Computed values

| crystal | space group | case | theory | remark | result | measured |
|---|---|---|---|---|---|---|
| Al2Ga2As3Sb | Cmm2, #35 | S_As (site 1 of 2), 1 in 12 | PBEsol | - | calculated width of the largest electronic gap close to E_F 0.207 eV; calculated highest occupied to lowest unoccupied eigenvalue gap 0.000 eV | - |
| Ag2BeGeSe4 | I-4, #82 | Cl_Se, 1 in 16 | RS-DDH | - | calculated width of the largest electronic gap close to E_F 0.844 eV; calculated highest occupied to lowest unoccupied eigenvalue gap 0.844 eV; total spin magnetic moment of the cell 1 Bohr magnetons; maximum local spin moment 0.224 Bohr magnetons | - |
| scheelite-type WSrO4 | - | - | B3LYP | - | calculated width of the largest electronic gap close to E_F 6.470 eV; calculated highest occupied to lowest unoccupied eigenvalue gap 6.470 eV | - |
| ordered Ge0.7Si0.3 | I-4m2, #119 | neutral V_Ge (site 3 of 4), 50-atom cell | HSE06 | doubtful | calculated width of the largest electronic gap close to E_F 0.231 eV | - |
| MgZn2S2Se | Cm | As substituting for S (next to 1 Mg and 3 Zn), 1 in 12 | PBEsol | - | calculated width of the largest electronic gap close to E_F 1.544 eV; calculated highest occupied to lowest unoccupied eigenvalue gap 0.163 eV | - |
| Ga6InP7 | Imm2, #44 | - | BEEF-vdW | - | calculated width of the largest electronic gap close to E_F 1.534 eV; calculated highest occupied to lowest unoccupied eigenvalue gap 1.534 eV | - |
| scheelite-type MoSrO4 | I4_1/a, #88 | Ti_Sr, 1 in 8 | r2SCAN | - | calculated width of the largest electronic gap close to E_F 3.172 eV; calculated highest occupied to lowest unoccupied eigenvalue gap 0.331 eV | - |
| CoSb2O3Br2 | - | S_O (site 2 of 2) in a sheet, 1 in 12 | N12-SX | not the ground state | calculated width of the largest electronic gap close to E_F 3.548 eV; calculated highest occupied to lowest unoccupied eigenvalue gap 3.548 eV; total spin magnetic moment of the cell 12 Bohr magnetons; maximum local spin moment 2.641 Bohr magnetons | - |
| ordered K0.2Na0.8I | Immm, #71 | neutral K_Na (site 1 of 2), 30-atom cell | DD-RSH-CAM | - | calculated width of the largest electronic gap close to E_F 6.043 eV; calculated highest occupied to lowest unoccupied eigenvalue gap 6.043 eV | - |
| SnPbO3 | C2/c, #15 | Cl_O (site 1 of 3), 1 in 24 | r2SCAN-L | - | calculated width of the largest electronic gap close to E_F 1.469 eV; calculated highest occupied to lowest unoccupied eigenvalue gap 0.000 eV | undoped SnPbO3 (Fd-3m): band gap 2.8 eV (powder, UV-vis diffuse reflectance) |
| AlGa5P5As | P3m1, #156 | Sn_P (site 1 of 5), 1 in 15 | LDA | - | calculated width of the largest electronic gap close to E_F 0.552 eV; calculated highest occupied to lowest unoccupied eigenvalue gap 0.000 eV | - |
| TiNaKF6 | P312, #149 | neutral Xe_i, 27-atom cell | GW (G₀W₀@r2SCAN) | - | calculated width of the largest electronic gap close to E_F 8.714 eV; calculated highest occupied to lowest unoccupied eigenvalue gap 8.714 eV | - |
| Zn3MgSe2Te2 | P3m1, #156 | Sb_Zn (next to 1 Se and 3 Te), 1 in 12 | HSE06 | doubtful | calculated width of the largest electronic gap close to E_F 0.849 eV; total spin magnetic moment of the cell 1 Bohr magnetons; maximum local spin moment 0.363 Bohr magnetons | - |
| Cu2Ti3O8 | C2/m | - | GAM | not the ground state; doubtful | calculated width of the largest electronic gap close to E_F 0.736 eV | - |
| Zn6Cd2S5Se3 | P3m1, #156 | neutral S_Se (next to 4 Cd), 48-atom cell | HSE06 | - | calculated width of the largest electronic gap close to E_F 2.120 eV; calculated highest occupied to lowest unoccupied eigenvalue gap 2.120 eV | - |
| β-NiB4O7 | - | - | r2SCAN+rVV10 | - | calculated width of the largest electronic gap close to E_F 2.459 eV; calculated highest occupied to lowest unoccupied eigenvalue gap 2.302 eV | - |